Computed values

[EAM (force field)] TiTaW2 [Cmm2] (remark: without LO-TO splitting): maximum zone-center phonon frequency (no LO-TO splitting) = 254 1/cm
[GGA-PBEsol] BiSeCl [Pnma], (001) surface, 7.5 Å film: mean nearest-neighbor separation = 2.770 Å, z_max − z_min of the slab's atomic positions = 7.122 Å, shortest nearest-neighbor distance = 2.681 Å
[PET-MAD-S 1.6 (machine-learned potential)] AuCuSn8 [C222]: V/N = 24.8 A^3/atom
[SCAN] LaAuSb2 [P4/nmm], Y_La center, 25% Y-doped: DOS within ~0.4 eV of E_F = 0.274 states/eV per atom
[r²SCAN] Nb2WMo [Cmmm], (010) surface, 6.8 Å film: DOS within ~0.2 eV of E_F = 0.997 states/eV per atom
[GGA-PBE] β-NaFeO2-type zinc germanium dinitride(010) slab, 9.7 Å slab: calculated direct gap E_g,dir = 1.563 eV; vs experiment: bulk ZnGeN2 (Pna21): band gap 3.42 eV (powder)
[GGA-PBE] Sn2SiGeSe8, ultrathin sheet: formation energy = -0.25 eV/atom
[GGA-PBE] TiWGe [P-62m]: DOS within ~0.2 eV of E_F = 0.875 states/eV per atom
[HSE06@PBE] PtP2SnSe6 [C2], ultrathin sheet, 1-layer-thick film: IP = 5.87 eV
[HSEsol] TiSn3S4Te4 [R3m]: calculated electronic band gap = 0.00 eV
[GGA-PBE] RbLuOS [R3m]: V/N = 21.1 A^3/atom
[DFT-LDA] MnRuAs [P-62m]: net spin moment = 1.30 μ_B/atom; vs experiment: saturation moment per atom 1.3 μB (Fe2P type)
[PBE0] BaPbTi2O6 [Pmm2]: calculated electronic band gap = 4.32 eV
[PET-OMat-S (machine-learned potential)] Ga5P2As3 [R3m], (11-20) surface, 4.0 Å film: surface energy γ = 0.48 J/m^2
[r²SCAN] MgCd2SeTe2 [P3m1], I_Te center (next to 4 Cd), on 1 of 8 sublattice sites: unit-cell edge length a = 4.510 Å, lattice constant c = 11.26 Å, average distance from the dopant site to its 4 nearest neighbors = 3.047 Å, ΔV_atom/V_atom = 2.460 %
[r²SCAN+D3(BJ)] Sn2S3Se [Cm], ultrathin sheet, 2 layers thick: cleavage energy = 0.29 J/m^2
[r²SCAN+rVV10] Mn4Co3IrSi4 [Pm]: net spin moment = 1.22 μ_B/atom
[r²SCAN] Mg2ZnCd5O8 [Cm]: V/N = 14.6 A^3/atom
[r²SCAN] 2H-carborundum [P63mc], neutral Li_i center, in-plane strain: -0.75% biaxial, plane: (0001), cell size: 48 atoms, μ_Si at the Si-rich limit (remark: doubtful): formation energy = 3.41 eV
[SevenNet-l3i5 (machine-learned potential)] Ba3SrF4Cl4 [I4mm]: G_VRH = 15.86 GPa, Hill-averaged Young's modulus = 41.85 GPa, maximum phonon frequency at Γ (simulation cell) = 283.5 1/cm, enthalpy of mixing ΔH_mix from the P4/nmm end members SrFCl and BaFCl = 7.639 meV/atom, Poisson's ratio (Voigt–Reuss–Hill average) = 0.319, aggregate compressional wave velocity V_P = 3.751 km/s
[GGA-PBEsol] rubidium germanium trichloride(100) slab [P21/m], 10.9 Å slab: electron affinity χ = 2.18 eV
[PET-OMat-S (machine-learned potential)] FeMoSi2(001) slab [P21], 4.7 Å slab: surface energy γ = 2.35 J/m^2
[PBE+D3(BJ)] skippenite (Bi2Se2Te) [R-3m], ultrathin sheet, 1-layer-thick film: calculated electronic band gap = 1.17 eV; vs experiment: bulk Bi2Se2Te (alloy, R-3m): band gap 0.25 eV (ARPES at 10-80 K)
[SevenNet-l3i5+D3(BJ) (machine-learned potential)] GeSi5N8 [Pm], neutral V_N center (site 7 of 8), 28-atom cell, chemical potentials of the pure elements: formation energy = 2.80 eV